Calculated properties

Q: What does PBEsol give for LiTi4N5 (No. 87)?
A: The volume is 9.1 Å³ per atom.

Task: estimate the r2SCAN result for Mg2W3O8 (Cm).
Answer: bulk modulus 158 GPa

Task: estimate the r2SCAN+U result for calcium metaniobate (No. 147) (remark: without LO-TO splitting).
Answer: top optical phonon 776 cm⁻¹
Experiment gives CaNb2O6 (Pbcn) a highest zone-centre phonon of 904 cm⁻¹ (powder, FT-Raman at room temperature).

Q: What does r2SCAN+rVV10 give for GaAl3As4 (P-43m)?
A: The density is 4.12 g/cm³, the energy above competing phases is 3 meV/atom and the cohesive energy is 3.88 eV/atom.

Task: estimate the r2SCAN result for Hf2Zr2CuHg (P4/mmm).
Answer: net moment 0.00 μB per atom

Task: estimate the r2SCAN+U result for CaNi2(VO)2(PO4)4 (Pmc21).
Answer: density 3.32 g/cm³ and energy above competing phases 46 meV/atom

Task: estimate the Boltzmann equation in r2SCAN result for CuAlSi2P4 (No. 82) (temperature: 300, grain: 20).
Answer: mean lattice thermal conductivity at 300 K by the Boltzmann equation in r2SCAN 30.45 W/(m K), lattice thermal conductivity in its worst direction at 300 K by the Boltzmann equation in r2SCAN 29.58 W/(m K), ratio of the best direction's lattice thermal conductivity to the worst's at 300 K by the Boltzmann equation in r2SCAN 1.04, mean width of the phonons, as a share of their frequency, at 300 K by the Boltzmann equation in r2SCAN 0.56 %, share of the lattice thermal conductivity that is tunnelling between modes at 300 K by the Boltzmann equation in r2SCAN 0.30 % and mean lattice thermal conductivity in r2SCAN at 300 K in grains of 20 nm 4.53 W/(m K)

Task: estimate the r2SCAN result for VMoN2 (No. 187).
Answer: resistivity at 300 K 15.0 μΩ cm